(111)-oriented elemental iron surface [Fm-3m, no. 225], 11.8 Å slab; DFT (PBEsol) (remark: doubtful); work function: 5.29 eV; vs measured: Fe (bcc, Im-3m): work function 4.81 eV (single crystal, (111) face, photoemission)
TiMoTe4, sheet; DFT (PBE); lattice constant a: 3.604 Å; lattice constant b: 6.325 Å; mean distance to the nearest neighbour: 2.756 Å; height between the outermost atoms: 3.623 Å; mean distance from Te to its 3 nearest neighbours: 2.769 Å
(110)-oriented δ-hafnium mononitride surface, 8.0 Å slab; DFT (PBEsol); work function: 3.66 eV; vs measured: HfN (Fm-3m): work function 3.7 eV
(11-20)-oriented Sc2OSSe surface [P6_3mc, no. 186], 7.1 Å slab; SevenNet-0 (machine-learned potential); surface energy: 0.50 J/m2
Ga4InAs5 [R3m, no. 160], Hg_Ga defect (site 1 of 4), 1 of 16 replaced; DFT-LDA (remark: doubtful: it includes the strain energy of another functional's geometry); substitution energy: 1.26 eV
PtCu3 [P2/m], (100) surface, 8.4 Å film; r2SCAN meta-GGA; density of states within about 0.2 eV of the Fermi level: 0.435 states/eV per atom
Cs6OBr3Cl [R-3c, no. 167]; r2SCAN meta-GGA (remark: doubtful); hole mass (harmonic mean over directions): 8.861 m_e
(11-20)-oriented Sn2Ag2Co surface [P-6m2, no. 187], 4.4 Å slab; DFT (PBEsol); density of states within about 0.2 eV of the Fermi level: 0.922 states/eV per atom; spin polarisation near the Fermi level: -35.35 %; largest spin moment on one atom: 0.937 μB
MgZnO2 [C2/m], neutral Mg-on-Zn antisite, 32-atom cell; DFT (PBE); calculated widest gap near the Fermi level: 2.208 eV; calculated gap between filled and empty levels: 2.208 eV; vs measured: MgZnO2 (alloy, P63mc): band gap 4.5 eV (film)
aluminum trichloride [C2/m, no. 12], sheet, 2-layer; HSE06@PBE; calculated band gap: 6.82 eV
SnSiC2 [Cm, no. 8]; DFT (PBEsol); volume: 12.8 Å³/atom
(001)-oriented nickel monoaluminide surface [Pmmn, no. 59], 15.3 Å slab; PW91 (remark: doubtful: it includes the strain energy of another functional's geometry); surface energy: 1.15 J/m2
(100)-oriented Hg3S2Se surface [I-4m2, no. 119], 8.4 Å slab; DFT (PBE); ionization energy: 5.39 eV
β-brass (CuZn) [Pm-3m], (110) surface, 12.4 Å film; DFT (PBEsol) (remark: doubtful); density of states within about 0.2 eV of the Fermi level: 0.295 states/eV per atom
TiSi5C6 [P3m1]; HSE06 hybrid DFT; calculated widest gap near the Fermi level: 1.623 eV; calculated gap between filled and empty levels: 1.623 eV
(110)-oriented iron diantimonide surface [Pnnm, no. 58], 8.6 Å slab; PET-OMat-S (machine-learned potential); surface energy: 0.87 J/m2
TiMnSi2 [Pmn21], (100) surface, 5.6 Å film; DFT (PBEsol); net moment: 0.27 μB/atom
(010)-oriented NiFeB2 surface [Amm2, no. 38], 8.6 Å slab; DFT (PBEsol); work function: 4.82 eV
ZrSSe [P3m1, no. 156], sheet, 1 layer thick; vdW-DF-C09 (remark: doubtful); electron affinity: 5.13 eV
Ca5Ba2 [C2/m, no. 12]; DFT-LDA (remark: doubtful: it includes the strain energy of another functional's geometry); energy of formation: 0.06 eV/atom
(11-20)-oriented In2PAs surface [R-3m, no. 166], 3.9 Å slab; DFT (PBEsol); work function: 4.68 eV
Ga5AlN6 [P31m], (10-10) surface, 4.8 Å film; r2SCAN meta-GGA; calculated smallest direct gap: 1.662 eV
zirconium(IV) telluride [P-3m1, no. 164], Te_i^× defect, supercell of 27 atoms, under tellurium-rich conditions; SevenNet-0 (machine-learned potential) (remark: doubtful: it includes the strain energy of another functional's geometry); defect formation energy: 2.50 eV
Zn2MgTe3 [P3m1, no. 156]; DFT (PBEsol); calculated band gap: 1.30 eV
IrTi3Si4 [Pm, no. 6], Ag_Ir defect, 1 of 4 replaced; RPBE; density of states within about 0.4 eV of the Fermi level: 0.539 states/eV per atom
MgZn3O4 [P3m1], (11-20) surface, 4.9 Å film; vdW-DF-C09 (remark: doubtful: it includes the strain energy of another functional's geometry); surface energy: 1.53 J/m2
BiSb3Te6 [Cm, no. 8]; PBE+D3(BJ); lattice constant a: 7.457 Å; lattice constant b: 4.305 Å; lattice constant c: 20.13 Å
α-quartz GeO2 [P3221], (0001) surface, 7.7 Å film; HSE06@PBE; electron affinity: 5.31 eV
(11-20)-oriented SnSi4C3Ge2 surface [R3m, no. 160], 7.0 Å slab; DFT (PBE); work function: 4.54 eV
Zn3SSeTe [P3m1], neutral Zn vacancy (next to 1 S and 3 Se), 36-atom cell; r2SCAN+rVV10 (remark: doubtful: the moment doesn't fit the electron count, so bands are partly filled on this k-mesh); net spin moment of the cell: 0.653 μB; largest spin moment on one atom: 0.075 μB
(110)-oriented Ca3BN3 surface [P4/mmm, no. 123], 7.6 Å slab; HSE06@PBE; calculated band gap: 1.86 eV
lithium niobite (LiNbO2), (11-20) surface plane, 5.8 Å slab; PET-OMat-S (machine-learned potential); surface energy: 1.86 J/m2